Computed values

Within r²SCAN+U, AgF6NiRh (P42nm) is found to have an average volume per atom of 13.1 Å³/atom.
Experimentally, LaN (Fm-3m) has a volume of 18.30 Å³/atom (diffraction). Within r2SCAN, rock-salt LaN (Fm-3m) is found to have an average volume per atom of 18.7 Å³/atom.
Within r2SCAN, Ca4LaPd5 (P4/mmm) is found to have an average volume per atom of 22.2 Å³/atom.
Within r2SCAN, BiMg3Pt (P21/m) is found to have an average volume per atom of 22.7 Å³/atom.
Within r2SCAN, SrCa12Ag6 (Im-3) is found to have an average volume per atom of 34.1 Å³/atom.
Within r²SCAN+rVV10, Bi2PbRb2Sn (P3m1) is found to have an average volume per atom of 40.7 Å³/atom.
As measured, C10H7N5O2 (Cc) has a volume of 10.81 Å³/atom (293 K, diffraction). C10H7N5O2 (Cc) was studied in r²SCAN+rVV10, where its average volume per atom equals 10.1 Å³/atom.
Within r2SCAN, Ga3Hf2Zn (Cmmm) is found to have an average volume per atom of 17.0 Å³/atom.
Within r2SCAN, Ni3Si5Tm2 (Ibam) is found to have an average volume per atom of 14.5 Å³/atom.
Within r2SCAN, CsF6RbRh (P3m1) is found to have an average volume per atom of 17.4 Å³/atom.
Within r²SCAN+rVV10, K3Sb3Sn (Cm) is found to have an average volume per atom of 37.3 Å³/atom.
AlGa2NiPt2Ti3 (Amm2) was studied in r2SCAN, where its average volume per atom equals 14.9 Å³/atom.
Ac3O6Y (R-3) was studied in r2SCAN, where its average volume per atom equals 19.1 Å³/atom.
Measurements on DyZn5 (P6/mmm) find a volume of 17.75 Å³/atom (diffraction). Within r2SCAN, DyZn5 (P6/mmm) is found to have an average volume per atom of 16.4 Å³/atom.
PtAg (P-6m2) was studied in r2SCAN, where its average volume per atom equals 16.1 Å³/atom.
Within r²SCAN+rVV10, C24H23NO5S (P1) is found to have an average volume per atom of 9.4 Å³/atom.
Within r2SCAN, BiLaO2Te (I4mm) is found to have an average volume per atom of 21.3 Å³/atom.
Na4PuSb3Te8 (R-3m) was studied in r²SCAN+rVV10, where its average volume per atom equals 31.5 Å³/atom.
NaFeMo2O8 (C2/c) was studied in r²SCAN+U, where its average volume per atom equals 14.8 Å³/atom.
Within r2SCAN, CaIrZnGe2 (I-4m2) is found to have an average volume per atom of 18.2 Å³/atom.
Within r2SCAN, CoNbZr (Ima2) is found to have an average volume per atom of 16.6 Å³/atom.
Within r2SCAN, GaNb2Pd (P4/mmm) is found to have an average volume per atom of 16.2 Å³/atom.
Within r2SCAN, CaFeMnP2 (I-4m2) is found to have an average volume per atom of 16.8 Å³/atom.
Within r2SCAN, Li3Pa3ZrSe8 (R-3m) is found to have an average volume per atom of 24.6 Å³/atom.
Within r2SCAN, SrPd2InGa2 (P-3m1) is found to have an average volume per atom of 20.9 Å³/atom.
C3Ge3Sc4W2 (C2/c) was studied in r2SCAN, where its average volume per atom equals 14.9 Å³/atom.
CuFeGe2Y (I-4m2) was studied in r2SCAN, where its average volume per atom equals 16.8 Å³/atom.
Within r2SCAN, Au3InSb2 (I4/mmm) is found to have an average volume per atom of 23.2 Å³/atom.
BrF7Rb2 (C2/c) was studied in r2SCAN, where its average volume per atom equals 16.7 Å³/atom.
Within r2SCAN, In5TaTi6 (Cmmm) is found to have an average volume per atom of 19.0 Å³/atom.
Al2Hf2Ni3Pd (P3m1) was studied in r2SCAN, where its average volume per atom equals 14.9 Å³/atom.
Within r²SCAN+rVV10, BaGa2SnS6 (C2/c) is found to have an average volume per atom of 23.7 Å³/atom.